First-principles data

BEEF-vdW predicts that neutral interstitial Sc in PdScSi (P31m, trigonal) (27-atom cell) has a DOS near E_F (about ±0.4 eV) of 0.466 states/eV per atom.
HSE06 predicts that Cs2AuCuSeS (P1) has a V/N of 38.1 Å^3/atom.
HSE06 gives a (110)-oriented HfGe2 surface (Cmcm, orthorhombic) (11.0 Å film) a calculated band gap of 0.00 eV. When bulk HfGe2 (Cmcm) is measured, the band gap is 0 eV (a metal, no gap).
r2SCAN+rVV10 gives a (100)-oriented CoTiGe surface (Pnma, orthorhombic) (9.2 Å film) a workfunction of 2.93 eV.
HSE06 predicts that a (110)-oriented Zn2PdNb surface (P4/mmm, tetragonal) (6.1 Å film) (remark: doubtful) has a DOS near E_F (about ±0.2 eV) of 0.622 states/eV per atom.
HSE06 gives a 2D sheet of TaS2 a workfunction of 5.18 eV.
r2SCAN gives PtRhSr4 (C2/c, monoclinic) a V/N of 32.5 Å^3/atom.
HSE06 gives a (11-20)-oriented ZnCaOS surface (P63mc, hexagonal) (3.7 Å film) a calculated band gap of 4.26 eV. Experimentally, bulk ZnCaOS (P63mc) has a band gap of 4.27 eV (powder, diffuse reflectance).
r2SCAN-L predicts that NbSc2B6 (P6/mmm, hexagonal) has a formation energy per atom of -0.91 eV per atom.
PET-MAD-S 1.6 (machine-learned potential) predicts that a (110)-oriented InAuZr surface (F-43m, cubic) (6.8 Å film) has a surface formation energy of 1.59 J m-2.
PET-OMat-S+D3(BJ) (machine-learned potential) gives ZrS2 (R-3m) a V/N of 22.1 Å^3/atom.
r2SCAN gives the (110) surface of Ba2LuWO6 (Fm-3m) (8.8 Å film) a workfunction of 3.41 eV.